r²SCAN+rVV10 run on BiCoTi [F-43m, #216] finished: volume = 17.7 Å³/atom
DFT (PBEsol) run on CuPt5S8 [F-43m] finished: volume = 17.4 Å³/atom
r2SCAN meta-GGA run on Ta15Al [Pm-3m] finished: volume = 17.9 Å³/atom
r2SCAN meta-GGA run on ScMg32Rh31Si32 [Cm], no spin finished: volume = 15.4 Å³/atom
HSE06 hybrid DFT run on Ga2NiO4 [Imma, #74] finished: volume = 10.1 Å³/atom
r2SCAN meta-GGA run on Co2N [P4/mmm, #123] finished: volume = 9.4 Å³/atom; vs experimental value: Co2N (Pnnm): volume = 9.52 Å³/atom (diffraction)
r²SCAN+rVV10 run on MoU2 [I4/mmm, #139] finished: volume = 18.7 Å³/atom
HSE06+D3 run on MoSeS [P63mc, #186] finished: volume = 17.8 Å³/atom
r2SCAN meta-GGA run on RuLiP [P4/nmm, #129] finished: volume = 15.2 Å³/atom
r2SCAN meta-GGA run on chalcopyrite AgAlSe2 [I-42d] finished: volume = 24.6 Å³/atom; vs experimental value: volume = 23.83 Å³/atom (diffraction)
r2SCAN meta-GGA run on trirutile Fe2TeO6 finished: volume = 10.8 Å³/atom; vs experimental value: volume = 10.69 Å³/atom (diffraction)
HSE06+D3 run on ScInS3 [Cmc21] finished: volume = 22.3 Å³/atom
r²SCAN+rVV10 run on BaInSb [Pnma] finished: volume = 36.1 Å³/atom
HSEsol run on YCa15Sr8Sb16 [Cm, #8] finished: volume = 35.2 Å³/atom
HSE06 hybrid DFT run on Hf2Er2O7 [Fd-3m, #227] finished: volume = 12.8 Å³/atom
HSE06 hybrid DFT run on Ba8Bi4O17 [Cm] finished: volume = 18.0 Å³/atom
r²SCAN+rVV10 run on Ba(BrO3)2·H2O [C2/c, #15] finished: volume = 14.0 Å³/atom
r2SCAN meta-GGA run on Sc2SiSe [I41/amd] finished: volume = 20.5 Å³/atom
r²SCAN+rVV10 run on Ga2Ag2Te3S [C2, #5] finished: volume = 27.6 Å³/atom
r2SCAN meta-GGA run on CaNb4O8 [Cm] finished: volume = 12.3 Å³/atom
HSE06 hybrid DFT run on AgCuZnSiTe4 [Pc] finished: volume = 28.5 Å³/atom
r2SCAN meta-GGA run on Cd2Ag3Ba3 [Cmcm, #63] finished: volume = 31.8 Å³/atom
r2SCAN meta-GGA run on CuPd6Mn2 [P42/mnm, #136] finished: volume = 14.5 Å³/atom
r2SCAN meta-GGA run on IrSr2NaO6 [P21/c, #14] finished: volume = 13.4 Å³/atom
r²SCAN+D4 run on Li4F3 [R-3m, #166] finished: volume = 9.5 Å³/atom
r2SCAN meta-GGA run on L12 Pt3Cr finished: volume = 14.8 Å³/atom; vs experimental value: volume = 14.52 Å³/atom (diffraction)
r²SCAN+rVV10 run on GaIn2BiS6 [P21/m, #11] finished: volume = 23.3 Å³/atom
r2SCAN meta-GGA run on W3La2O12 [Pbcn, #60] finished: volume = 24.0 Å³/atom
r2SCAN meta-GGA run on MgSr2TeO6 [I4/m, #87] finished: volume = 12.4 Å³/atom
r²SCAN+rVV10 run on NaLuTe2 [R-3m] finished: volume = 30.1 Å³/atom
r2SCAN meta-GGA run on skutterudite RhP3, spin polarization neglected finished: volume = 16.2 Å³/atom
r2SCAN meta-GGA run on Sm2(SeO3)3 [P-1] finished: volume = 15.1 Å³/atom